With revPBE0, we obtain for Ag2ZnSiO4 in Pc a calculated energy gap of 3.02 eV.

Calculations on TaRu5Si4 in P4/mmm (at 4 GPa) with hybrid DFT (HSE06) (remark: without LO-TO splitting) yield an ω_max(Γ) of 478 cm^-1.

With DFT (PBEsol), we obtain for intermetallic HfSc2Au in P4/mmm a bulk modulus B0 of 93 GPa.

With DFT (PBEsol), we obtain for GaAlNAs in R3m (+2.4% shear strain between [0001] and [11-20]) a room-temperature resistivity of 48.8 micro-ohm cm.

With DFT (LDA), we obtain for CePdAs (cerium palladium arsenide) in P63/mmc an electronic DOS in a window of about ±0.2 eV centered on the Fermi energy of 3.313 states/eV per atom, an electron spin polarization in an energy window around EF of 76.31 % and a maximum site-projected spin moment of 0.778 Bohr magnetons.

When unstrained BN (zinc blende (cubic), F-43m) is measured, the highest zone-centre phonon is 1056 cm⁻¹ (Raman scattering). Calculations on BN in F-43m (+2.4% uniaxial strain along [001]) with PBEsol+D3 (remark: without LO-TO splitting) yield an ω_max(Γ) of 1074 cm^-1.

With DFT (LDA), we obtain for intermetallic MoAu2Ag in P4/mmm an electronic DOS in a window of about ±0.2 eV centered on the Fermi energy of 0.611 states/eV per atom and a Fermi velocity averaged over the Fermi surface of 4.945 10⁵ m/s.

With DFT (r2SCAN), we obtain for In5AlAs3Bi3 in P3m1 (-3% uniaxial strain along [11-20], other dimensions held) (remark: without LO-TO splitting) an ω_max(Γ) of 350 cm^-1.

With DFT (LDA), we obtain for intermetallic LaScGa2 in P4/mmm (-1% uniaxial strain along [001]) a V/N of 20.9 Å^3/atom.

Calculations on Mg3Ru2Ag in P4/mmm with SevenNet-l3i5 (machine-learned potential) yield a bulk modulus B0 of 96 GPa.

Calculations on B5N2P2As in Cm with rev-vdW-DF2 (remark: doubtful: the gap is so narrow that the bands may be inverted) yield a CBM effective mass of 0.35 m₀.

Calculations on intermetallic PtZnAg2 in P-6m2 (on the lattice of PtAuAg2) with DFT (r2SCAN) (remark: doubtful) yield a Fermi velocity averaged over the Fermi surface of 8.830 10⁵ m/s.